Calculated properties

Task: estimate the DFT (PBE) result for a sheet of GeSb2Se2Te2 (-0.75% biaxial strain in its plane) (remark: doubtful).
Answer: CBM depth below vacuum 5.1 eV

As measured, unstrained TiCoSb (half-Heusler, F-43m) has a highest zone-centre phonon of 264 cm⁻¹ (300 K, Raman spectroscopy).
Task: estimate the DFT (PBE) result for half-Heusler titanium cobalt antimonide ((111) in-plane biaxial strain of -1.2%) (remark: without LO-TO splitting).
Answer: top zone-centre optical mode 261 cm-1

Q: What does DFT (PBE) give for SnMgK2O4 (F-43m)?
A: The calculated electronic band gap is 1.8 eV.

Q: What does DFT (r2SCAN) give for 4H-ZnS (P63mc) (started as P63mc)?
A: The ΔE relative to Cm is 0.28 meV/atom.